DFT results

SevenNet-l3i5 (machine-learned potential) predicts that LaMnRuSi2 (space group I-4m2) (+1.5% uniaxial strain along [100]) has an energy difference ΔE with respect to the unstrained lattice of 1.349 meV atom⁻¹ and a stress along the uniaxial loading direction (positive for tension) of 1.647 GPa. PET-OMat-S (machine-learned potential) predicts that TiAl2 (space group Cmmm) (-0.75% biaxial strain in the (001) plane) has a mean atomic volume of 15.8 Å³ per atom. Experiment gives unstrained TiAl2 (Cmmm) a volume of 16.09 Å³/atom (diffraction). PBEsol predicts that Ta2Na2P3Cl3 (space group Amm2, no. 38) has a mean atomic volume of 20.2 Å³ per atom. RPBE gives zinc-blende cuprous chloride (space group F-43m, no. 216) (+2% uniaxial strain along [001], other dimensions held) (remark: without LO-TO splitting) a highest Γ-point phonon frequency of 94 cm-1. Measurements on unstrained CuCl (F-43m) find a highest zone-centre phonon of 173 cm⁻¹ (single crystal, 80 K, Raman). PBEsol gives NbTaO5 (space group Pmc21, no. 26) (-1.2% biaxial strain in the (010) plane) a mean atomic volume of 16.9 Å³ per atom. PBEsol gives Al2Mo3Ti3C4 (space group P-3m1, no. 164) (at 4 GPa) a mean atomic volume of 12.1 Å³ per atom. PBE predicts that rutile VO2 (space group P42/mnm) has a mean atomic volume of 10.0 Å³ per atom. Experimentally, it has a volume of 9.77 Å³/atom (diffraction). r²SCAN+rVV10 predicts that MoWSe4 (space group P-6m2, no. 187) has a mean atomic volume of 20.7 Å³ per atom. LDA gives a sheet of Sn2S3Se a calculated band gap of 0.24 eV. LDA predicts that CdSn3Cu2O6 (space group P4mm) (-2.25% biaxial strain in the (001) plane) has a total magnetic moment per atom of 0.00 μ_B/atom. PET-OMAD-S (machine-learned potential) predicts that Ga4ZnCdO8 (space group F-43m, no. 216) (+2% uniaxial strain along [001]) has a mean atomic volume of 11.0 Å³ per atom. PBEsol gives Cd4CCl4 (space group I4/mmm, no. 139) a hole effective mass (harmonic mean over directions) of 1.265 m_e. r2SCAN predicts that cuprite (dicopper oxide) (at 2 GPa) has a mean atomic volume of 12.7 Å³ per atom. In the lab, Cu2O (Pn-3m) at ambient pressure shows a volume of 12.96 Å³/atom (diffraction). PBEsol gives MoNb2N3 (space group P-6m2, no. 187) (+3% uniaxial strain along [1-100]) a calculated band gap of 0.00 eV. mBJ predicts that Ga6ZnSiN8 (space group P-42m, no. 111) (+3.6% shear strain between [110] and [001]) (remark: doubtful) has a hole effective mass (harmonic mean over directions) of 0.724 m_e. RPBE predicts that Bi (space group C2/m) has a mean atomic volume of 35.5 Å³ per atom. In experiments on Bi (R-3m), the volume is 35.07 Å³/atom (78 K, diffraction). PBEsol+D3(BJ) gives Hg3CdSeTe3 (space group P4/mmm, no. 123) (remark: doubtful: it includes the strain energy of another functional's geometry) a ΔHf of -0.12 eV atom⁻¹. PBEsol predicts that a sheet of Ga2SeS (-2% biaxial strain in its plane) (remark: doubtful) has an electron affinity χ of 3.81 eV. LDA gives Ge5Si3 (space group P3m1) a lowest optical-branch frequency at the BZ center (negative for an imaginary mode) of 55.76 cm-1. WC predicts that ThCr2Si2-type Co2LaSi2 has a DOS near EF (about ±0.2 eV) of 0.803 states/eV per atom. PET-OMat-S (machine-learned potential) gives Al3CuNiRh (space group Amm2, no. 38) (remark: without LO-TO splitting) a highest Γ-point phonon frequency of 336 cm-1. PBE gives Ti2SnSr3O9 (space group P4/mmm, no. 123) (remark: without LO-TO splitting) a highest Γ-point phonon frequency of 760 cm-1. PBE gives Co2SbAsS2 (space group P21, no. 4) a hole effective mass (harmonic mean over directions) of 0.535 m_e. PBE predicts that B2 ZnLa has a mean atomic volume of 26.7 Å³ per atom. In the lab, ZnLa (Pm-3m) shows a volume of 26.37 Å³/atom (diffraction). r2SCAN gives Sn2SiGe3 (space group Cm, no. 8) (+1.5% uniaxial strain along [010]) a DOS near EF (about ±0.4 eV) of 0.079 states/eV per atom, an energy difference ΔE with respect to the unstrained lattice of 1.767 meV atom⁻¹ and a stress along the uniaxial loading direction (positive for tension) of 1.550 GPa. vdW-DF-cx predicts that Hf3S4Se2 (space group P3m1) has a hole effective mass (harmonic mean over directions) of 0.303 m_e. r2SCAN gives α-quartz SiO2 (space group P3221) (remark: doubtful: it includes the strain energy of another functional's geometry) a ΔHf of -3.06 eV atom⁻¹. As measured, it has a formation enthalpy of -911.5 kJ/mol, or -3.149 eV/atom (low-temperature quartz, 298 K). r2SCAN predicts that Mn2Te3 (space group R-3c) (+1.6% biaxial strain in the (0001) plane) has a total magnetic moment per atom of 0.00 μ_B/atom. LDA predicts that Ru2CaBaO6 (space group P4/mmm, no. 123) (at 10 GPa) (remark: doubtful: the run may have ended in a false, metastable or unconverged electronic or spin state) has a total magnetic moment per atom of 0.07 μ_B/atom. PBE predicts that Sc2InGaN4 (space group Pmm2) (-0.5% biaxial strain in the (001) plane) has a CBM effective mass of 0.48 m_e. PBEsol predicts that FeNaKF4 (space group I4mm, no. 107) (+2% uniaxial strain along [001]) has a total magnetic moment per atom of 0.00 μ_B/atom. MACE-MPA-0 (machine-learned potential) predicts that GaTlPAs (space group Pmm2, no. 25) (remark: without LO-TO splitting) has a highest Γ-point phonon frequency of 284 cm-1.